Crystal; Symmetry; Case; Method; Remark; Result; lab value
AgAlTe2; I-42d; -1.6% biaxial strain in the (110) plane; AM05; -; theoretical band-gap energy 1.2 eV; unstrained AgAlTe2 (chalcopyrite, I-42d): band gap 2.2 eV
Ga2Ge2Lu; I4/mmm; -; DFT-LDA; -; D(E) averaged from about 0.2 eV below to about 0.2 eV above E_F 0.410 states/eV per atom; -
Cu2Sb2Th; P-3m1; -; PET-OMat-S (machine-learned potential); -; V/N 24 Å³ per atom; -
FH2Na3; P-3m1; -; PBE0; -; theoretical lowest direct band-gap energy E_dir 6.660 eV; -
Rb2PbSb2; Ibam; -; r2SCAN meta-GGA; doubtful; orientationally averaged effective hole mass (harmonic average) 1.050 m_e; -
L12 Ir3V; -; 3 GPa; BEEF-vdW; -; lowest optical-branch frequency at the BZ center (negative for an imaginary mode) 119.0 cm⁻¹; -
KZnSb; P63/mmc; -; DFT (PBEsol); -; V/N 30 Å³ per atom; volume 31.24 Å³/atom (diffraction)
MnOZr3; Pm-3m; -3% uniaxial deformation along [110], cell otherwise fixed; CHGNet 0.3.0 (machine-learned potential); -; "E_strain 6.948 meV atom⁻¹; longitudinal stress in uniaxial tension (+) or compression (−) -4.127 GPa"; -
ordered Hg0.5Zn0.5Se; Pmn2_1; -; mBJ; -; average electron effective mass 0.12 m_e; -
Cl2I2RbSTa; C2; -; PET-OMAD-S (machine-learned potential); -; formation enthalpy -1.2 eV per atom; -
AuPt; Pmma; -; DFT-LDA; -; "D(E) averaged from about 0.2 eV below to about 0.2 eV above E_F 0.808 states/eV per atom; avg. Fermi velocity v_F 4.353 10⁵ m/s"; -
BGa3P4; R3m; -; DFT (PBEsol); without LO-TO splitting; maximum zone-center phonon frequency (no LO-TO splitting) 718 cm⁻¹; -
BeGe2Sb4Zn; I-4; -; r2SCAN meta-GGA; -; orientationally averaged effective hole mass (harmonic average) 0.100 m_e; -
VSi2; Cmcm; -; r²SCAN+rVV10; -; theoretical band-gap energy 0.0 eV; VSi2 (P6222): band gap 0 eV (a metal, no gap)
GaLiNiSr; R3m; -; DFT (PBEsol); -; formation enthalpy -0.3 eV per atom; -
ScCu4Au; F-43m; -; DFT (PBEsol); -; lowest optical-branch frequency at the BZ center (negative for an imaginary mode) 98.37 cm⁻¹; -
Ga7N2P2As3; R3m; -0.75% biaxial strain in the (0001) plane; r2SCAN meta-GGA; -; V/N 18 Å³ per atom; -
CaCu2Sn2; C2/m; uniaxial strain ε = -1.5% along [001]; r²SCAN+D3(BJ); -; "D(E) averaged from about 0.2 eV below to about 0.2 eV above E_F 0.356 states/eV per atom; E_strain 1.495 meV atom⁻¹; longitudinal stress in uniaxial tension (+) or compression (−) -1.518 GPa"; -
AlCdPSe; R3m; -; PET-MAD-S 1.6 (machine-learned potential); -; bulk elastic modulus 65 GPa; -
ordered Mg0.5Cd0.25Zn0.25Te; R3m; -; PBEsol+D3(BJ); -; orientationally averaged effective hole mass (harmonic average) 0.288 m_e; -
Zr5WC3; P3m1; -; HSE06 hybrid DFT; -; V/N 16 Å³ per atom; -
SrMg2H6; P-31m; -2.25% biaxial strain in the (11-20) plane; r2SCAN meta-GGA; -; V/N 13 Å³ per atom; -
KNaTe; F-43m; -; HSE06 hybrid DFT; -; theoretical band-gap energy 2.8 eV; -
NbPtRu2; P4/mmm; -; HSE06 hybrid DFT; -; "D(E) averaged from about 0.2 eV below to about 0.2 eV above E_F 0.474 states/eV per atom; avg. Fermi velocity v_F 6.595 10⁵ m/s"; -